Calculated properties

| crystal | space group | case | method | remark | energy of formation [eV per atom] | lab value |
|---|---|---|---|---|---|---|
| AuZn3 | I4/mmm, No. 139 | - | DFT-r2SCAN | - | -0.14 | AuZn3 (Pm-3n): formation enthalpy -93.8 kJ/mol (298 K) |
| K4Sn2Ge2As2SbP | Pm | 2 + 2 superlattice | SevenNet-l3i5 (machine-learned potential) | - | -0.34 | - |
| hexagonal lutetium(III) oxide | - | - | DFT (LDA) | doubtful: it includes the strain energy of another functional's geometry | -3.81 | Lu2O3 (Ia-3): formation enthalpy -1878.2 kJ/mol (298.15 K) |
| CuAgP2N4 | I-4, No. 82 | 1:1 superlattice | DFT-PBEsol | doubtful: two programs disagree under PBEsol | -0.21 | - |
| Pt2Al3 | P-3m1, No. 164 | - | r2SCAN+SOC | doubtful: it includes the strain energy of another functional's geometry | -1.07 | formation enthalpy -475 kJ/mol (quoted from the de Boer and Pretorius compilations) |
| ordered Mg0.5Zn0.5Pd3Cu2 | P-3m1, No. 164 | 1:1 superlattice | LAK | doubtful: it includes the strain energy of another functional's geometry | -0.31 | - |
| HfInN2 | P4/nmm, No. 129 | 4:4 superlattice | PET-OMat-S (machine-learned potential) | - | -0.75 | - |
| ordered RhAl0.5In0.5 | P-3m1, No. 164 | 3:3 superlattice | MACE-MPA-0 (machine-learned potential) | - | -0.73 | - |